First-principles data

- BiNbO₄ in C2/c: PBEsol theoretical Eg^dir 2.634 eV [experimental value: BiNbO4 (P-1): band gap = 3.36 eV (powder, diffuse reflectance)]
- LaTeF in P4/nmm: HSE06 theoretical energy band gap 1.34 eV
- ordered Zr₃Mo₀.₅W₁.₅ in Amm2: r²SCAN mass density 10.01 g/cm3, ⟨dNN⟩ 2.834 Å, a-axis lattice constant 4.791 Å, cell length b 4.791 Å, lattice parameter c 17.28 Å, average distance from the Zr site to the atoms in its nearest-neighbour shell 3.143 Å
- Sr2ScIn3O8 in Cm: PBEsol average high-frequency dielectric constant 4.714, long-wavelength refractive index n∞ averaged over polarisation directions 2.171
- PdAuZn in I4mm, biaxially strained by +1.5% in the (001) plane: HSE12s volume 15.5 Å3/atom
- NbMo2RuN4 in P3m1: PBEsol volume 10.0 Å3/atom
- VFeRhPt in Pmmm, +0.5% uniaxial strain along [001]: PET-OMat-S (machine-learned potential) volume 13.6 Å3/atom
- Cs₂Sr₂PBi in P4mm, biaxially strained by +1.5% in the (100) plane: mBEEF E_strained − E_unstrained 2.024 meV/atom, average in-plane stress (σxx + σyy)/2 (tensile > 0) 0.540 GPa
- BeO₂ in Pa3̄, (001) biaxial strain, ε∥ = +2%, ε⊥ = 0: HSE06 theoretical Eg^dir 6.603 eV
- SrZnAg in P6̄m2: WC density of electronic states g(E) within roughly 0.2 eV on either side of the Fermi level 0.568 states/eV per atom, average Fermi velocity 6.288 10⁵ m/s
- ordered Mg₀.₄Cd₀.₂Hg₀.₂Zn₀.₂Se in Cm: r²SCAN (remark: without LO-TO splitting) maximum zone-center phonon frequency (no LO-TO splitting) 299 1/cm
- CsLiZnO₂ in I4̄m2: rSCAN formation energy from the elements -1.70 eV atom⁻¹
- ordered Mg₀.₂₅Cd₀.₇₅Se₀.₂₅Te₀.₇₅ in C2, using the MgMn₃SeTe₃ cell parameters: HSE06 theoretical energy band gap 1.92 eV
- Ti₃Pt in Pm3̄n, +3% [001]/[110] shear strain: BLYP density of electronic states g(E) within roughly 0.2 eV on either side of the Fermi level 1.375 states/eV per atom, E_strained − E_unstrained 1.712 meV/atom, shearing stress (τ) 1.227 GPa
- Mg6CdO7 in I4/mmm: SevenNet-0 (machine-learned potential) (remark: without LO-TO splitting) maximum zone-center phonon frequency (no LO-TO splitting) 586 1/cm
- Ta2Nb in I4/mmm: LDA Debye temperature from elastic constants 256.2 K